Relaxed structures from a DFT study of interstitial Pd in ZnTe (F-43m)

They can include metastable forms and reference structures, such as a clean host or a free molecule. Learned potentials proposed many of the starting structures, and made any amorphous part.

A periodic cell (PdTe27Zn27, charge +2, net moment 2 μB), relaxed in DD-RSH-CAM with forces of up to 0.12 eV/Å left:
55
Lattice="9.1221 0 -9.1221 0 9.1221 -9.1221 9.1221 9.1221 0" pbc="T T T"
Te 10.733 10.663 -16.71
Te 13.67 13.682 -16.708
Te 16.707 16.608 -16.714
Pd 8.3 9.912 -15.996
Te 10.606 7.622 -13.699
Te 13.685 10.658 -13.67
Te 16.696 13.665 -13.67
Te 7.595 10.667 -13.567
Te 10.668 13.701 -13.633
Te 13.659 16.689 -13.639
Zn 12.116 6.104 -12.188
Zn 6.091 6.072 -12.133
Zn 9.15 9.106 -12.093
Zn 12.174 12.159 -12.132
Te 10.579 4.588 -10.676
Te 13.624 7.627 -10.68
Te 16.685 10.64 -10.65
Te 7.575 7.609 -10.629
Te 4.54 10.629 -10.645
Te 10.636 10.659 -10.619
Te 7.596 13.682 -10.634
Te 13.675 13.683 -10.629
Te 10.661 16.69 -10.642
Zn 15.086 6.076 -9.22
Zn 6.073 3.049 -9.109
Zn 3.047 6.073 -9.091
Zn 9.104 6.116 -9.114
Zn 6.077 9.145 -9.106
Zn 12.127 9.122 -9.111
Zn 9.099 12.159 -9.102
Te 7.581 4.578 -7.605
Te 4.554 7.609 -7.61
Te 10.619 7.604 -7.593
Te 7.587 10.641 -7.596
Te 13.658 10.637 -7.617
Te 10.633 13.665 -7.608
Zn 9.137 3.18 -6.056
Zn 6.07 6.115 -6.082
Zn 12.137 6.106 -6.095
Zn 9.101 9.131 -6.081
Zn 12.131 12.148 -6.08
Zn 6.081 12.159 -6.082
Zn 0.023 6.025 -6.034
Zn 3.088 9.106 -6.034
Zn 15.07 9.122 -6.035
Te 4.509 4.589 -4.605
Te 7.588 7.603 -4.564
Te 10.619 10.632 -4.564
Zn 6.07 9.121 -3.057
Zn 9.101 12.146 -3.05
Zn 5.956 3.162 -3.004
Zn 9.085 6.107 -3.043
Zn 12.13 9.147 -3.046
Zn 3.057 3.159 -0.108
Zn 9.138 9.125 -0.11

A periodic cell (PdTe27Zn27, charge +1, net moment 1 μB), relaxed in HSE06:
55
Lattice="9.1221 0 -9.1221 0 9.1221 -9.1221 9.1221 9.1221 0" pbc="T T T"
Te 10.678 10.692 -16.72
Te 13.781 13.664 -16.729
Te 16.717 16.911 -16.727
Zn 9.097 6.242 -15.208
Zn 12.223 15.2 -15.184
Te 16.705 13.663 -13.764
Te 10.644 7.613 -13.677
Te 13.661 10.592 -13.682
Te 7.607 10.691 -13.659
Te 10.661 13.683 -13.679
Te 13.695 16.753 -13.697
Zn 9.076 9.111 -12.175
Zn 12.154 12.152 -12.171
Zn 15.166 15.195 -12.203
Zn 9.144 15.197 -12.133
Te 10.651 4.529 -10.662
Te 7.606 7.529 -10.682
Te 13.653 7.614 -10.676
Te 10.639 10.592 -10.668
Te 16.696 10.684 -10.684
Te 13.649 13.676 -10.662
Te 4.569 10.59 -10.642
Te 7.593 13.665 -10.583
Te 10.613 16.753 -10.642
Zn 9.151 0.126 -9.161
Zn 6.032 8.991 -9.164
Zn 3.096 12.165 -9.155
Zn 12.093 15.198 -9.161
Zn 9.13 6.045 -9.135
Zn 15.211 6.264 -9.138
Zn 12.152 9.112 -9.105
Zn 9.094 11.975 -9.146
Zn 15.183 12.187 -9.132
Te 7.592 4.548 -7.609
Te 4.505 7.526 -7.603
Te 10.677 7.527 -7.618
Te 7.587 10.432 -7.614
Te 13.626 10.687 -7.624
Pd 7.591 13.692 -7.624
Te 10.524 13.662 -7.628
Zn 6.035 0.127 -6.054
Zn 9.129 3.071 -6.082
Zn 6.056 6.045 -6.082
Zn 9.147 8.991 -6.059
Zn 3.028 9.111 -6.119
Zn 6.085 11.979 -6.08
Zn 12.081 12.159 -6.072
Te 4.521 4.529 -4.568
Te 10.61 10.586 -4.581
Te 7.578 7.528 -4.539
Zn 3.026 6.056 -3.053
Zn 6.104 9.112 -3.05
Zn 9.136 12.16 -3.088
Zn 6.039 3.044 -3.013
Zn 12.153 9.12 -3.049

A periodic cell (PdTe27Zn27, charge +1, net moment 1 μB), relaxed in DD-RSH-CAM:
55
Lattice="9.1221 0 -9.1221 0 9.1221 -9.1221 9.1221 9.1221 0" pbc="T T T"
Te 10.68 10.699 -16.721
Te 13.793 13.668 -16.73
Te 16.718 16.911 -16.725
Zn 9.101 6.24 -15.203
Zn 12.236 15.193 -15.186
Te 16.706 13.665 -13.773
Te 10.649 7.619 -13.67
Te 13.646 10.58 -13.668
Te 7.607 10.699 -13.659
Te 10.662 13.692 -13.683
Te 13.697 16.754 -13.693
Zn 9.067 9.106 -12.18
Zn 12.155 12.165 -12.171
Zn 15.169 15.188 -12.204
Zn 9.144 15.19 -12.126
Te 10.649 4.526 -10.658
Te 7.604 7.525 -10.678
Te 13.636 7.62 -10.692
Te 10.652 10.58 -10.685
Te 16.696 10.688 -10.683
Te 13.654 13.681 -10.656
Te 4.57 10.592 -10.642
Te 7.592 13.669 -10.576
Te 10.614 16.754 -10.641
Zn 9.154 0.128 -9.16
Zn 6.031 8.991 -9.162
Zn 9.102 11.96 -9.162
Zn 3.101 12.171 -9.153
Zn 12.089 15.192 -9.159
Zn 6.064 3.065 -9.127
Zn 9.133 6.047 -9.132
Zn 15.202 6.281 -9.15
Zn 12.152 9.109 -9.101
Te 7.594 4.553 -7.607
Te 4.505 7.522 -7.605
Te 10.683 7.52 -7.614
Te 7.591 10.436 -7.61
Te 13.624 10.691 -7.621
Pd 7.592 13.693 -7.628
Te 10.516 13.663 -7.631
Zn 9.132 3.074 -6.08
Zn 6.057 6.046 -6.081
Zn 9.152 8.986 -6.057
Zn 3.023 9.106 -6.125
Zn 6.072 11.967 -6.067
Zn 12.071 12.162 -6.078
Zn 6.032 0.131 -6.05
Te 4.521 4.524 -4.574
Te 10.607 10.59 -4.581
Te 7.582 7.522 -4.538
Zn 3.022 6.044 -3.057
Zn 6.109 9.109 -3.05
Zn 9.13 12.165 -3.092
Zn 6.037 3.05 -3.013
Zn 12.152 9.122 -3.049

A periodic cell (PdTe27Zn27), relaxed in DD-RSH-CAM:
55
Lattice="9.1221 0 -9.1221 0 9.1221 -9.1221 9.1221 9.1221 0" pbc="T T T"
Te 10.648 10.657 -16.716
Te 13.678 13.701 -16.74
Te 16.699 16.853 -16.682
Zn 9.165 6.126 -15.166
Te 10.672 7.627 -13.677
Te 7.595 10.634 -13.683
Te 13.715 10.673 -13.715
Te 10.649 13.676 -13.693
Te 16.741 13.698 -13.678
Te 13.638 16.697 -13.642
Zn 9.113 3.055 -12.154
Zn 6.094 6.079 -12.159
Zn 9.12 9.128 -12.165
Zn 12.185 12.173 -12.182
Zn 12.108 18.196 -12.108
Te 7.555 13.647 -10.77
Te 13.683 7.627 -10.667
Te 10.667 10.635 -10.667
Te 13.694 13.678 -10.65
Te 10.644 4.565 -10.644
Te 7.605 7.603 -10.646
Te 4.52 10.601 -10.621
Te 16.716 10.654 -10.641
Te 10.594 16.673 -10.597
Zn 15.172 6.134 -9.153
Zn 9.165 12.134 -9.159
Zn 9.123 0.038 -9.115
Zn 6.078 3.046 -9.113
Zn 12.16 3.058 -9.113
Zn 3.072 6.08 -9.117
Zn 9.123 6.088 -9.124
Zn 6.093 9.121 -9.115
Zn 12.162 9.122 -9.12
Pd 8.302 14.397 -8.313
Te 7.601 4.56 -7.603
Te 4.572 7.604 -7.597
Te 10.641 7.6 -7.606
Te 7.618 10.634 -7.62
Te 13.676 10.632 -7.598
Te 10.767 13.653 -7.555
Zn 9.117 3.047 -6.079
Zn 6.081 6.079 -6.081
Zn 12.157 6.077 -6.093
Zn 3.064 9.148 -6.088
Zn 9.11 9.117 -6.091
Zn 6.12 12.204 -6.118
Zn 5.997 0.017 -6
Zn 3.056 2.96 -5.998
Te 4.555 4.553 -4.56
Te 7.593 7.6 -4.57
Te 10.615 10.6 -4.523
Zn 5.999 2.963 -3.061
Zn 9.116 6.076 -3.068
Zn 6.092 9.15 -3.061
Zn 3.045 6.083 -3.038

A periodic cell (PdTe27Zn27, charge +2), relaxed in HSE06:
55
Lattice="9.1221 0 -9.1221 0 9.1221 -9.1221 9.1221 9.1221 0" pbc="T T T"
Te 10.752 10.637 -16.757
Te 13.682 13.688 -16.708
Te 16.694 16.611 -16.717
Pd 8.342 9.878 -15.959
Te 10.595 7.628 -13.705
Te 13.684 10.644 -13.674
Te 10.642 13.662 -13.666
Te 16.696 13.665 -13.668
Te 13.65 16.677 -13.654
Te 7.556 10.64 -13.549
Zn 12.113 6.133 -12.189
Zn 15.2 9.132 -12.169
Zn 6.084 6.077 -12.134
Zn 9.134 9.115 -12.096
Zn 12.167 12.159 -12.143
Te 10.585 4.591 -10.682
Te 13.634 7.625 -10.671
Te 10.642 16.672 -10.651
Te 7.573 7.602 -10.624
Te 4.541 10.629 -10.645
Te 10.64 10.649 -10.619
Te 16.708 10.637 -10.647
Te 7.594 13.69 -10.622
Te 13.673 13.673 -10.63
Zn 12.191 3.202 -9.219
Zn 15.108 6.091 -9.199
Zn 6.076 3.037 -9.111
Zn 3.046 6.077 -9.097
Zn 9.11 6.118 -9.116
Zn 6.08 9.147 -9.1
Zn 12.14 9.134 -9.103
Zn 9.106 12.161 -9.105
Te 7.571 4.582 -7.617
Te 4.559 7.601 -7.607
Te 10.625 7.601 -7.596
Te 7.594 10.642 -7.593
Te 13.655 10.644 -7.597
Te 10.627 13.674 -7.607
Zn 9.106 3.157 -6.097
Zn 6.068 6.114 -6.074
Zn 12.126 6.092 -6.095
Zn 3.078 9.115 -6.052
Zn 9.104 9.126 -6.079
Zn 6.079 12.158 -6.078
Zn 12.121 12.156 -6.083
Zn 5.964 0.034 -5.998
Zn 9.127 15.158 -6.045
Te 4.497 4.593 -4.597
Te 7.589 7.6 -4.562
Te 10.618 10.629 -4.563
Zn 9.087 6.086 -3.06
Zn 9.101 12.15 -3.052
Zn 5.971 3.2 -3.002
Zn 12.129 9.142 -3.044
Zn 9.17 9.139 -0.087

A periodic cell (PdTe27Zn27, charge +1, atomic moments summing to 0.8 μB), relaxed in HSE06 with forces of up to 0.13 eV/Å left:
55
Lattice="9.1221 0 -9.1221 0 9.1221 -9.1221 9.1221 9.1221 0" pbc="T T T"
Te 10.661 10.67 -16.72
Te 13.723 13.647 -16.72
Te 16.721 16.83 -16.716
Zn 18.178 15.22 -15.244
Zn 12.191 15.252 -15.164
Zn 15.181 12.053 -15.113
Te 10.609 7.577 -13.715
Te 13.644 10.572 -13.664
Te 7.606 10.672 -13.671
Te 10.654 13.681 -13.685
Te 16.704 13.67 -13.693
Te 13.704 16.745 -13.667
Zn 9.092 9.093 -12.194
Zn 12.17 12.167 -12.168
Zn 15.186 15.206 -12.15
Te 13.642 7.6 -10.69
Te 10.672 10.569 -10.695
Te 16.713 10.648 -10.654
Te 10.643 4.552 -10.645
Te 7.6 7.576 -10.645
Te 4.564 10.626 -10.641
Te 7.601 13.651 -10.644
Te 13.669 13.673 -10.642
Te 10.639 16.738 -10.634
Zn 9.182 12.035 -9.189
Zn 9.15 0.067 -9.138
Zn 6.078 3.05 -9.123
Zn 9.119 6.068 -9.12
Zn 15.201 6.252 -9.147
Zn 6.049 9.079 -9.14
Zn 12.171 9.109 -9.105
Zn 12.138 15.198 -9.139
Pd 7.353 13.455 -7.868
Te 7.594 4.555 -7.605
Te 4.536 7.564 -7.609
Te 10.657 7.566 -7.603
Te 7.603 10.543 -7.604
Te 13.657 10.659 -7.613
Te 10.576 13.662 -7.629
Zn 6.055 0.078 -6.056
Zn 9.12 3.061 -6.088
Zn 6.069 6.067 -6.091
Zn 3.012 9.093 -6.108
Zn 12.125 12.16 -6.084
Zn 9.152 9.082 -6.049
Te 4.537 4.545 -4.583
Te 7.594 7.566 -4.56
Te 10.632 10.632 -4.557
Zn 3.005 6.066 -3.08
Zn 3.035 0.009 -3.038
Zn 0.007 3.04 -3.039
Zn 6.038 3.038 -3.046
Zn 9.153 6.123 -3.038
Zn 6.105 9.111 -3.038
Zn 3.058 3.039 -0.028

A periodic cell (PdTe27Zn27), relaxed in HSE06:
55
Lattice="9.1221 0 -9.1221 0 9.1221 -9.1221 9.1221 9.1221 0" pbc="T T T"
Te 10.662 10.604 -16.756
Te 16.759 16.69 -16.759
Te 13.672 13.689 -16.725
Zn 12.173 9.125 -15.189
Zn 15.177 12.192 -15.174
Te 10.642 7.599 -13.682
Te 7.602 10.635 -13.688
Te 13.671 10.638 -13.667
Te 10.508 13.651 -13.73
Te 16.724 13.69 -13.672
Te 13.716 16.848 -13.717
Pd 12.976 14.375 -12.971
Zn 9.125 3.055 -12.169
Zn 12.161 6.086 -12.159
Zn 9.125 9.127 -12.166
Zn 6.122 6.127 -12.13
Zn 12.13 12.128 -12.117
Te 16.757 10.604 -10.663
Te 10.677 16.683 -10.674
Te 10.64 4.558 -10.64
Te 7.61 7.626 -10.618
Te 13.682 7.598 -10.643
Te 4.56 10.647 -10.638
Te 10.618 10.634 -10.617
Te 7.594 13.677 -10.64
Te 13.735 13.657 -10.503
Zn 9.166 18.203 -9.164
Zn 6.162 2.961 -9.097
Zn 12.17 3.054 -9.123
Zn 3.046 6.085 -9.088
Zn 9.12 6.082 -9.119
Zn 6.075 9.144 -9.104
Zn 12.168 9.125 -9.123
Zn 9.107 12.178 -9.102
Te 7.602 4.552 -7.602
Te 4.564 7.605 -7.588
Te 10.619 7.623 -7.61
Te 13.688 10.633 -7.602
Te 7.583 10.66 -7.581
Te 10.641 13.677 -7.591
Zn 6.165 0.017 -6.162
Zn 9.1 2.964 -6.159
Zn 3.047 3.044 -6.078
Zn 0.006 6.073 -6.067
Zn 6.082 6.083 -6.077
Zn 12.133 6.123 -6.12
Zn 9.108 9.142 -6.073
Te 4.56 4.558 -4.559
Te 7.594 7.603 -4.562
Te 10.638 10.648 -4.561
Zn 3.04 0.032 -3.039
Zn 6.081 3.045 -3.042
Zn 9.097 6.083 -3.043
Zn 6.072 9.122 -3.049
Zn 6.071 6.073 -0.005

A periodic cell (PdTe27Zn27, charge +4), relaxed in HSE06:
55
Lattice="9.1221 0 -9.1221 0 9.1221 -9.1221 9.1221 9.1221 0" pbc="T T T"
Te 10.663 10.653 -16.698
Te 13.666 13.671 -16.738
Te 16.695 16.683 -16.725
Zn 9.12 6.108 -15.188
Zn 12.134 9.102 -15.193
Zn 15.151 12.163 -15.219
Te 13.632 16.699 -13.8
Te 10.624 7.583 -13.679
Te 13.666 10.608 -13.696
Te 16.707 13.648 -13.716
Te 10.619 13.67 -13.68
Te 7.602 10.652 -13.643
Zn 6.197 6.069 -12.161
Zn 12.141 6.09 -12.167
Zn 9.112 9.103 -12.175
Zn 15.155 9.108 -12.16
Zn 12.08 12.089 -12.221
Zn 9.123 3.062 -12.132
Pd 12.9 15.938 -11.402
Te 16.697 10.621 -10.668
Te 13.643 13.541 -10.68
Te 10.501 16.713 -10.69
Te 10.628 4.559 -10.648
Te 7.594 7.598 -10.612
Te 13.652 7.583 -10.649
Te 10.602 10.605 -10.633
Te 4.545 10.66 -10.635
Te 7.563 13.674 -10.638
Zn 9.085 12.168 -9.155
Zn 12.131 3.072 -9.135
Zn 9.119 6.076 -9.136
Zn 15.16 6.093 -9.144
Zn 6.058 9.149 -9.135
Zn 12.142 9.108 -9.148
Zn 9.061 0.102 -8.989
Zn 6.169 3.006 -8.996
Zn 3.016 6.095 -8.981
Te 7.614 4.574 -7.57
Te 4.576 7.608 -7.589
Te 10.604 7.602 -7.622
Te 7.58 10.646 -7.603
Te 13.633 10.615 -7.605
Te 10.595 13.654 -7.608
Zn 12.079 6.041 -6.158
Zn 6.176 0.101 -6.114
Zn 9.109 3.04 -6.073
Zn 3.049 3.068 -6.067
Zn 6.05 6.075 -6.069
Zn 9.078 9.119 -6.104
Te 4.535 4.56 -4.559
Te 7.554 7.606 -4.579
Te 10.59 10.638 -4.6
Zn 6.048 3.073 -3.052
Zn 9.018 6.045 -3.107
Zn 3.01 0.128 -3.042

A periodic cell (PdTe27Zn27, charge +3, atomic moments summing to 0.7 μB), relaxed in HSE06:
55
Lattice="9.1221 0 -9.1221 0 9.1221 -9.1221 9.1221 9.1221 0" pbc="T T T"
Te 13.679 13.664 -16.759
Te 10.673 10.651 -16.694
Te 16.714 16.674 -16.733
Zn 9.158 12.192 -15.17
Te 13.662 16.699 -13.82
Te 10.633 7.565 -13.693
Te 13.683 10.601 -13.708
Te 7.633 10.654 -13.652
Te 16.708 13.627 -13.72
Te 10.663 13.703 -13.659
Zn 6.181 6.071 -12.193
Zn 9.13 9.088 -12.175
Zn 15.168 9.101 -12.173
Zn 12.109 12.078 -12.217
Pd 12.843 15.848 -11.484
Te 10.634 4.542 -10.665
Te 13.659 7.577 -10.665
Te 16.709 10.615 -10.678
Te 13.668 13.516 -10.663
Te 10.507 16.704 -10.668
Te 7.603 7.583 -10.638
Te 4.559 10.646 -10.641
Te 10.616 10.601 -10.644
Te 7.567 13.663 -10.646
Zn 9.125 6.066 -9.152
Zn 15.17 6.09 -9.157
Zn 12.153 9.101 -9.157
Zn 9.087 12.148 -9.163
Zn 12.144 3.058 -9.146
Zn 6.065 9.117 -9.141
Zn 9.068 0.119 -9.006
Zn 6.192 2.997 -9.009
Zn 3.01 6.077 -9.025
Te 7.635 4.566 -7.568
Te 4.565 7.586 -7.602
Te 10.61 7.597 -7.641
Te 7.578 10.624 -7.625
Te 13.651 10.612 -7.616
Te 10.607 13.629 -7.62
Zn 12.106 6.053 -6.183
Zn 6.198 0.118 -6.133
Zn 3.045 3.044 -6.077
Zn 0.005 6.081 -6.079
Zn 6.052 6.067 -6.08
Zn 3.03 9.089 -6.074
Zn 9.085 9.109 -6.118
Zn 6.04 12.149 -6.117
Te 4.539 4.541 -4.571
Te 7.561 7.598 -4.595
Te 10.609 10.605 -4.598
Zn 6.058 3.058 -3.059
Zn 3.029 6.073 -3.054
Zn 9.018 6.055 -3.097
Zn 3.032 0.102 -3.047
Zn 0.008 3.043 -3.038

A periodic cell (PdTe27Zn27, charge +2, atomic moments summing to 1.5 μB), relaxed in HSE06 with forces of up to 0.10 eV/Å left:
55
Lattice="9.1221 0 -9.1221 0 9.1221 -9.1221 9.1221 9.1221 0" pbc="T T T"
Te 10.738 10.658 -16.704
Te 13.67 13.682 -16.708
Te 16.711 16.598 -16.711
Pd 8.294 9.914 -16.003
Te 10.608 7.618 -13.696
Te 13.684 10.655 -13.672
Te 16.697 13.664 -13.669
Te 7.6 10.659 -13.563
Te 10.662 13.696 -13.64
Te 13.659 16.695 -13.645
Zn 12.118 6.104 -12.185
Zn 6.091 6.076 -12.135
Zn 9.151 9.103 -12.091
Zn 12.173 12.158 -12.134
Te 10.58 4.588 -10.675
Te 13.626 7.624 -10.679
Te 16.685 10.642 -10.655
Te 7.576 7.608 -10.627
Te 4.541 10.631 -10.643
Te 10.635 10.658 -10.62
Te 7.597 13.682 -10.637
Te 13.674 13.685 -10.632
Te 10.656 16.698 -10.641
Zn 15.087 6.073 -9.221
Zn 6.074 3.048 -9.107
Zn 3.046 6.076 -9.091
Zn 9.105 6.116 -9.112
Zn 6.077 9.143 -9.103
Zn 12.127 9.123 -9.112
Zn 9.101 12.161 -9.102
Te 7.578 4.582 -7.606
Te 4.556 7.605 -7.606
Te 10.62 7.605 -7.595
Te 7.59 10.641 -7.597
Te 13.651 10.64 -7.618
Te 10.632 13.667 -7.607
Zn 9.128 3.177 -6.062
Zn 6.071 6.114 -6.077
Zn 12.136 6.106 -6.098
Zn 9.102 9.131 -6.081
Zn 12.129 12.15 -6.078
Zn 6.082 12.158 -6.082
Zn 0.025 6.023 -6.03
Zn 3.089 9.102 -6.032
Zn 15.069 9.128 -6.038
Te 4.508 4.588 -4.603
Te 7.59 7.604 -4.563
Te 10.618 10.632 -4.564
Zn 6.07 9.121 -3.057
Zn 9.104 12.148 -3.05
Zn 5.955 3.164 -3.004
Zn 9.086 6.107 -3.045
Zn 12.132 9.151 -3.046
Zn 3.057 3.163 -0.108
Zn 9.136 9.131 -0.11

A periodic cell (PdTe27Zn27, charge +3, atomic moments summing to 0.8 μB), relaxed in DD-RSH-CAM with forces of up to 0.11 eV/Å left:
55
Lattice="9.1221 0 -9.1221 0 9.1221 -9.1221 9.1221 9.1221 0" pbc="T T T"
Te 10.701 10.67 -16.683
Te 13.681 13.664 -16.74
Te 16.729 16.699 -16.727
Zn 9.129 12.167 -15.202
Zn 15.195 12.161 -15.207
Te 13.659 16.684 -13.879
Te 10.642 7.577 -13.688
Te 13.678 10.616 -13.69
Te 10.644 13.68 -13.68
Te 16.709 13.659 -13.693
Te 7.652 10.669 -13.63
Zn 6.096 6.081 -12.168
Zn 9.121 9.102 -12.16
Zn 15.196 9.12 -12.16
Zn 12.025 12.022 -12.18
Pd 12.659 15.68 -11.68
Te 10.639 4.54 -10.654
Te 7.577 7.568 -10.653
Te 13.684 7.583 -10.65
Te 4.554 10.604 -10.656
Te 16.729 10.625 -10.653
Te 13.657 13.474 -10.671
Te 7.594 13.666 -10.651
Te 10.461 16.687 -10.676
Te 10.59 10.571 -10.604
Zn 3.04 6.078 -9.108
Zn 9.122 6.08 -9.137
Zn 6.081 9.119 -9.125
Zn 12.177 9.122 -9.133
Zn 9.117 12.161 -9.129
Zn 9.109 0.146 -8.978
Zn 6.228 3.028 -8.978
Te 10.59 7.634 -7.665
Te 7.651 4.595 -7.557
Te 4.554 7.573 -7.627
Te 7.591 10.632 -7.611
Te 13.684 10.625 -7.602
Te 10.638 13.658 -7.625
Zn 12.028 6.067 -6.23
Zn 6.229 0.145 -6.093
Zn 3.04 3.042 -6.082
Zn 0.005 6.086 -6.08
Zn 6.066 6.079 -6.081
Zn 3.045 9.109 -6.077
Zn 9.121 9.131 -6.09
Te 4.556 4.536 -4.57
Te 7.545 7.638 -4.625
Te 10.641 10.602 -4.571
Zn 8.977 6.073 -3.181
Zn 3.042 0.014 -3.045
Zn 0.005 3.042 -3.042
Zn 6.072 3.046 -3.039
Zn 3.043 6.079 -3.042
Zn 3.046 3.05 -0.015
Zn 6.074 6.081 -0.008

A periodic cell (PdTe27Zn27, charge +2), relaxed in DD-RSH-CAM with forces of up to 0.14 eV/Å left:
55
Lattice="9.1221 0 -9.1221 0 9.1221 -9.1221 9.1221 9.1221 0" pbc="T T T"
Te 10.735 10.654 -16.762
Te 13.669 13.683 -16.724
Te 16.622 16.605 -16.716
Pd 8.382 9.787 -15.85
Zn 15.205 12.166 -15.201
Te 10.608 7.624 -13.704
Te 13.68 10.649 -13.681
Te 10.629 13.659 -13.675
Te 16.709 13.684 -13.678
Te 13.634 16.666 -13.632
Te 7.522 10.66 -13.524
Zn 6.085 6.078 -12.152
Zn 12.144 6.105 -12.171
Zn 15.207 9.135 -12.165
Zn 12.165 12.166 -12.158
Zn 18.238 12.163 -12.166
Zn 9.125 9.127 -12.149
Te 10.581 4.613 -10.69
Te 13.623 7.653 -10.691
Te 7.586 7.605 -10.634
Te 4.544 10.635 -10.64
Te 16.717 10.646 -10.639
Te 10.638 10.65 -10.631
Te 7.583 13.692 -10.635
Te 13.676 13.681 -10.629
Te 10.623 16.71 -10.624
Zn 12.168 3.198 -9.261
Zn 15.059 6.081 -9.258
Zn 6.082 3.044 -9.116
Zn 3.039 6.086 -9.115
Zn 9.113 6.099 -9.115
Zn 6.085 9.13 -9.113
Zn 12.154 9.13 -9.111
Zn 9.118 12.167 -9.118
Te 7.598 4.558 -7.596
Te 4.561 7.603 -7.605
Te 10.637 7.6 -7.592
Te 7.598 10.647 -7.595
Te 13.667 10.645 -7.589
Te 10.632 13.685 -7.606
Zn 9.119 3.076 -6.081
Zn 6.089 6.096 -6.086
Zn 12.153 6.083 -6.086
Zn 3.05 9.123 -6.077
Zn 9.121 9.127 -6.077
Zn 12.153 12.164 -6.082
Zn 9.122 15.198 -6.079
Zn 5.936 0.021 -5.946
Te 4.498 4.619 -4.609
Te 7.597 7.603 -4.554
Te 10.639 10.643 -4.552
Zn 3.03 0.009 -3.037
Zn 5.935 3.204 -3.025
Zn 9.114 6.088 -3.044
Zn 9.125 9.131 -0.016

A periodic cell (PdTe27Zn27), relaxed in DD-RSH-CAM with forces of up to 0.15 eV/Å left:
55
Lattice="9.1221 0 -9.1221 0 9.1221 -9.1221 9.1221 9.1221 0" pbc="T T T"
Te 10.644 10.638 -16.727
Te 13.678 13.683 -16.733
Te 16.729 16.719 -16.735
Zn 15.199 12.169 -15.203
Te 10.64 7.6 -13.685
Te 7.598 10.641 -13.679
Te 13.68 10.635 -13.687
Te 10.519 13.68 -13.713
Te 16.729 13.682 -13.687
Te 13.697 16.842 -13.7
Pd 12.934 14.426 -12.9
Zn 9.128 3.053 -12.165
Zn 6.097 6.09 -12.157
Zn 9.123 9.123 -12.165
Zn 12.16 12.153 -12.152
Te 16.774 10.587 -10.693
Te 10.654 16.709 -10.651
Te 10.641 4.564 -10.642
Te 7.598 7.605 -10.645
Te 13.68 7.601 -10.643
Te 4.558 10.646 -10.638
Te 10.639 10.647 -10.645
Te 7.595 13.681 -10.638
Te 13.757 13.635 -10.486
Zn 6.219 2.907 -9.112
Zn 12.161 3.043 -9.122
Zn 3.041 6.081 -9.117
Zn 9.118 6.083 -9.122
Zn 0.014 9.119 -9.123
Zn 6.082 9.124 -9.118
Zn 12.162 9.124 -9.123
Zn 9.121 12.168 -9.119
Te 7.599 4.554 -7.607
Te 4.558 7.604 -7.6
Te 10.64 7.6 -7.604
Te 7.599 10.644 -7.603
Te 13.687 10.638 -7.608
Te 10.635 13.684 -7.6
Zn 6.105 0.017 -6.103
Zn 3.038 3.045 -6.082
Zn 9.104 3.023 -6.1
Zn 0.001 6.081 -6.08
Zn 6.083 6.087 -6.082
Zn 12.163 6.093 -6.095
Zn 3.042 9.122 -6.08
Zn 9.12 9.123 -6.085
Te 4.56 4.561 -4.567
Te 7.596 7.604 -4.566
Te 10.636 10.646 -4.567
Zn 3.036 0.011 -3.039
Zn 6.079 3.046 -3.04
Zn 3.042 6.084 -3.042
Zn 9.11 6.088 -3.034
Zn 6.072 9.118 -3.047
Zn 6.078 6.079 -0.002

A periodic cell (PdTe27Zn27, charge +4), relaxed in DD-RSH-CAM with forces of up to 0.10 eV/Å left:
55
Lattice="9.1221 0 -9.1221 0 9.1221 -9.1221 9.1221 9.1221 0" pbc="T T T"
Te 10.695 10.683 -16.675
Te 13.676 13.678 -16.726
Te 16.719 16.716 -16.72
Zn 9.12 6.094 -15.193
Zn 12.162 9.118 -15.19
Zn 15.193 12.167 -15.204
Te 13.629 16.694 -13.86
Te 10.631 7.588 -13.678
Te 13.673 10.631 -13.676
Te 10.636 13.692 -13.668
Te 16.687 13.681 -13.685
Te 7.642 10.681 -13.623
Zn 9.127 3.054 -12.157
Zn 6.092 6.081 -12.159
Zn 12.16 6.084 -12.163
Zn 9.118 9.112 -12.164
Zn 15.19 9.126 -12.155
Zn 12.024 12.026 -12.175
Pd 12.686 15.759 -11.596
Te 16.713 10.647 -10.658
Te 10.438 16.71 -10.691
Te 10.633 4.553 -10.644
Te 7.57 7.58 -10.643
Te 13.675 7.591 -10.64
Te 4.55 10.622 -10.646
Te 10.581 10.578 -10.59
Te 13.594 13.522 -10.646
Te 7.586 13.678 -10.636
Zn 9.119 6.085 -9.137
Zn 15.196 6.088 -9.124
Zn 6.08 9.127 -9.124
Zn 12.171 9.12 -9.124
Zn 9.105 12.163 -9.126
Zn 9.107 0.151 -8.971
Zn 6.223 3.04 -8.975
Zn 2.913 6.096 -8.984
Te 10.578 7.643 -7.655
Te 7.645 4.605 -7.551
Te 4.538 7.586 -7.616
Te 7.579 10.638 -7.595
Te 13.667 10.64 -7.599
Te 10.58 13.634 -7.577
Zn 12.019 6.072 -6.228
Zn 6.227 0.149 -6.088
Zn 3.046 3.049 -6.073
Zn 9.124 3.047 -6.076
Zn 6.063 6.083 -6.081
Zn 9.115 9.132 -6.087
Te 4.551 4.55 -4.561
Te 7.532 7.649 -4.617
Te 10.628 10.618 -4.569
Zn 8.967 6.073 -3.18
Zn 3.037 0.021 -3.039
Zn 6.074 3.052 -3.039
Zn 3.043 3.054 -0.011
